Computed values

Calculations on the neutral point defect Si_Ge in GeSiN2O (space group Pmm2) (40-atom cell) with DD-r2SCANH yield a calculated width of the largest electronic gap close to EF of 6.720 eV and a calculated HOMO-LUMO gap of 6.720 eV. Calculations on the neutral point defect S_Se in TlLiSSe (space group I212121) (32-atom cell) with HSE06 yield a calculated width of the largest electronic gap close to EF of 1.918 eV and a calculated HOMO-LUMO gap of 1.918 eV. With r2SCAN, we obtain for KRbI2O6 (space group Pm) a calculated width of the largest electronic gap close to EF of 2.970 eV and a calculated HOMO-LUMO gap of 2.970 eV. Calculations on Pt2Sn2S5Se3 (space group Pm) with rVV10 yield a calculated width of the largest electronic gap close to EF of 0.401 eV and a calculated HOMO-LUMO gap of 0.401 eV. Calculations on a vanadium substitutional on zirconium in ZrAg2K2Te4 (space group C222) (1 in 4) with HSE06 yield a calculated width of the largest electronic gap close to EF of 1.296 eV, a calculated HOMO-LUMO gap of 1.296 eV, a total spin moment ms of the cell of 1 Bohr magnetons and a maximum local spin moment of 1.431 Bohr magnetons. Calculations on the neutral point defect Va_F (site 3 of 3) in GaCrInF6 (space group C2) (27-atom cell) with PBEsol (remark: doubtful) yield a calculated width of the largest electronic gap close to EF of 0.458 eV. Calculations on BiInK2Cl6 (space group R3) with HSE06 yield a calculated width of the largest electronic gap close to EF of 3.173 eV and a calculated HOMO-LUMO gap of 3.173 eV. Calculations on the point defect Ag_Zn in Zn3Mg4O7 (space group R3) (1 in 6) with HSE06 yield a calculated width of the largest electronic gap close to EF of 1.788 eV, a calculated HOMO-LUMO gap of 1.605 eV, a total spin moment ms of the cell of 1 Bohr magnetons and a maximum local spin moment of 0.458 Bohr magnetons. With HISS, we obtain for InGaAl2P4 (space group P-4m2) a calculated width of the largest electronic gap close to EF of 2.515 eV and a calculated HOMO-LUMO gap of 2.515 eV. With PBEsol, we obtain for Ge7Si5 (space group Pm) a calculated width of the largest electronic gap close to EF of 0.412 eV and a calculated HOMO-LUMO gap of 0.412 eV. With evGW0@r2SCAN, we obtain for AlLiSe2 (space group I-42d) a calculated width of the largest electronic gap close to EF of 4.620 eV and a calculated HOMO-LUMO gap of 4.620 eV. In experiments on AlLiSe2 (Pna21), the band gap is 3.6 eV (powder, optical band gap). With r2SCAN+D3(BJ), we obtain for Cl substituting for Se (site 1 of 2) in BeZnSe2 (space group Pna21) (1 in 16) a calculated width of the largest electronic gap close to EF of 1.452 eV and a calculated HOMO-LUMO gap of 0.380 eV.